SCAN predicts that ZrTi<sub>2</sub>N<sub>3</sub> (space group C2/c) (remark: doubtful: it includes the strain energy of another functional's geometry) has a ΔH<sub>f</sub> of -1.93 eV atom⁻¹.

PET-OMAD-S (machine-learned potential) gives In<sub>4</sub>AsSb<sub>3</sub> (space group Amm2) a ΔH<sub>f</sub> of -0.09 eV atom⁻¹.

vdW-DF-cx predicts that a 2D slab of GeSSe (space group P2<sub>1</sub>/m) (1L) (remark: doubtful: it includes the strain energy of another functional's geometry) has a ΔH<sub>f</sub> of -0.19 eV atom⁻¹.

PBE+D3(BJ) predicts that InB<sub>2</sub>Al<sub>3</sub>P<sub>6</sub> (space group Cm) (remark: doubtful: it includes the strain energy of another functional's geometry) has a ΔH<sub>f</sub> of -0.27 eV atom⁻¹.

MS2 gives Sc<sub>2</sub>TaNbO<sub>8</sub> (space group C222) (remark: doubtful: it includes the strain energy of another functional's geometry) a ΔH<sub>f</sub> of -3.28 eV atom⁻¹.

LDA gives ZnGeN<sub>2</sub> (zinc germanium dinitride) (space group R3m) (remark: doubtful: it includes the strain energy of another functional's geometry) a ΔH<sub>f</sub> of -0.36 eV atom⁻¹.

PBE predicts that YScNb<sub>2</sub>O<sub>8</sub> (space group P2) (remark: doubtful: it includes the strain energy of another functional's geometry) has a ΔH<sub>f</sub> of -3.07 eV atom⁻¹.

LDA gives a 2D slab of GeBi<sub>2</sub>Se<sub>2</sub>Te<sub>2</sub> (space group R3m) (1L) a ΔH<sub>f</sub> of -0.18 eV atom⁻¹.

PBEsol+D3(BJ) gives In<sub>3</sub>Ga<sub>3</sub>S<sub>2</sub>Se<sub>4</sub> (space group Cm) (remark: doubtful: it includes the strain energy of another functional's geometry) a ΔH<sub>f</sub> of -0.54 eV atom⁻¹.

RPBE+D3 gives Li<sub>3</sub>PSe<sub>4</sub> (lithium tetraselenophosphate) (space group I-42m) (remark: doubtful: it includes the strain energy of another functional's geometry) a ΔH<sub>f</sub> of -0.80 eV atom⁻¹.

r2SCAN gives Hf<sub>3</sub>Ta<sub>9</sub>In<sub>10</sub> (space group C2/m) (remark: doubtful: it includes the strain energy of another functional's geometry) a ΔH<sub>f</sub> of 0.03 eV atom⁻¹.

PBE gives Be<sub>3</sub>Zn<sub>3</sub>S<sub>4</sub>Se<sub>2</sub> (space group Cm) a ΔH<sub>f</sub> of -0.83 eV atom⁻¹.

SevenNet-0 (machine-learned potential) predicts that InScAl2O6 (space group P21/c) has a ΔH<sub>f</sub> of -2.64 eV atom⁻¹.

r2SCAN predicts that Ta<sub>3</sub>NbN<sub>4</sub>O<sub>4</sub> (space group Cm) has a ΔH<sub>f</sub> of -2.08 eV atom⁻¹.

PET-OMat-S (machine-learned potential) gives Zr<sub>6</sub>GaTe<sub>2</sub> (space group P-62m) a ΔH<sub>f</sub> of -0.60 eV atom⁻¹.

PET-MAD-S 1.6 (machine-learned potential) predicts that Ga<sub>4</sub>Al<sub>2</sub>N<sub>5</sub>P (space group P3m1) has a ΔH<sub>f</sub> of -0.82 eV atom⁻¹.

SevenNet-0 (machine-learned potential) predicts that Ti<sub>3</sub>Co<sub>2</sub>NiSiGe<sub>2</sub> (space group Pm) has a ΔH<sub>f</sub> of -0.73 eV atom⁻¹.

r2SCAN+D3(BJ) gives rhombohedral antimony(III) selenide (space group R-3m) a ΔH<sub>f</sub> of -0.28 eV atom⁻¹. Experimentally, Sb2Se3 (Pnma) has a formation enthalpy of -128 kJ/mol (at 298.15 K, by direct synthesis calorimetry).

MACE-MPA-0 (machine-learned potential) predicts that PtPdNi<sub>2</sub>Si<sub>2</sub> (space group P3m1) has a ΔH<sub>f</sub> of -0.47 eV atom⁻¹.

PBEsol gives a 2D slab of SnGeSb<sub>4</sub>Te<sub>8</sub> a ΔH<sub>f</sub> of -0.11 eV atom⁻¹.

MACE-MPA-0+D3(BJ) (machine-learned potential) predicts that Sr2HfZrO6 (space group P4/mbm) has a ΔH<sub>f</sub> of -3.56 eV atom⁻¹.

PBEsol gives TaNbMo<sub>2</sub>Al<sub>12</sub> (space group Pmmm) a ΔH<sub>f</sub> of -0.32 eV atom⁻¹.

PET-MAD-S 1.6 (machine-learned potential) predicts that Nb<sub>2</sub>WRuN<sub>3</sub> (space group Imm2) has a ΔH<sub>f</sub> of -0.55 eV atom⁻¹.

PBE gives Pb2HfTiO6 (space group P4/mmm) (remark: doubtful: it includes the strain energy of another functional's geometry) a ΔH<sub>f</sub> of -2.41 eV atom⁻¹.

r2SCAN gives PdPtCu<sub>6</sub> (space group Fm-3m) a ΔH<sub>f</sub> of -0.14 eV atom⁻¹.

LDA predicts that Pd4Se3O (space group I-42m) has a ΔH<sub>f</sub> of -0.24 eV atom⁻¹.

PBE gives CoIrSi4 (space group P4/mmm) a ΔH<sub>f</sub> of -0.47 eV atom⁻¹.

rSCAN predicts that Al<sub>4</sub>AsPSb<sub>2</sub> (space group Pm) (remark: doubtful: it includes the strain energy of another functional's geometry) has a ΔH<sub>f</sub> of -0.46 eV atom⁻¹.

PBE gives MgSnCTe (space group R3m) a ΔH<sub>f</sub> of 0.29 eV atom⁻¹.

LDA gives Zr<sub>2</sub>TaNbN<sub>4</sub> (space group Pmm2) (remark: doubtful: it includes the strain energy of another functional's geometry) a ΔH<sub>f</sub> of -1.83 eV atom⁻¹.

LDA gives In<sub>10</sub>AlGaN<sub>12</sub> (space group I-42m) (remark: doubtful: it includes the strain energy of another functional's geometry) a ΔH<sub>f</sub> of -0.35 eV atom⁻¹.

SevenNet-l3i5+D3(BJ) (machine-learned potential) predicts that In<sub>5</sub>GaSb<sub>5</sub>As (space group Cm) has a ΔH<sub>f</sub> of -0.06 eV atom⁻¹.